DFT results

Calculations on AgBSi4N4 (P-43m) with r²SCAN (remark: without LO-TO splitting) yield a top optical phonon of 1255 cm⁻¹. Calculations on ScGaN2 (R-3m) (on the lattice of InGaN2) with GGA-PBEsol (remark: without LO-TO splitting) yield a top optical phonon of 585 cm⁻¹. Calculations on NaCd2AlTe4 (#121) with r²SCAN (remark: without LO-TO splitting) yield a top optical phonon of 308 cm⁻¹. With SevenNet-l3i5 (machine-learned potential), we obtain for Hf3Mn2Ag (#123) (remark: without LO-TO splitting) a top optical phonon of 226 cm⁻¹. With rVV10, we obtain for CS2 (#62) (at a pressure of 1.5 GPa) (remark: without LO-TO splitting) a top optical phonon of 1503 cm⁻¹. When CS2 (Cmce) at ambient pressure is measured, the highest zone-centre phonon is 1530 cm⁻¹ (ATR infrared). With GFN1-xTB (tight binding), we obtain for Ge3Sn8C (#156) (remark: doubtful: it relaxed to a cell whose proportions differ from the given one's by over 8%; without LO-TO splitting) a top optical phonon of 695 cm⁻¹. With PET-OMat-S (machine-learned potential), we obtain for FeCuSb2O6 (R3) (remark: without LO-TO splitting) a top optical phonon of 609 cm⁻¹. Calculations on ScSeF (#186) with GGA-PBEsol (remark: without LO-TO splitting) yield a top optical phonon of 361 cm⁻¹. Calculations on Ca2CuAgCoO2S2 (#119) with PET-OMat-S (machine-learned potential) (remark: without LO-TO splitting) yield a top optical phonon of 565 cm⁻¹. With HSE, we obtain for Pb4Cd2Se5Te (P-3m1) (remark: without LO-TO splitting) a top optical phonon of 156 cm⁻¹. With SevenNet-l3i5 (machine-learned potential), we obtain for Mg2VSb3 (#63) (remark: without LO-TO splitting) a top optical phonon of 284 cm⁻¹. Calculations on La2Cu3AlSn4 (P-4m2) with PET-OMAD-S (machine-learned potential) (remark: without LO-TO splitting) yield a top optical phonon of 275 cm⁻¹.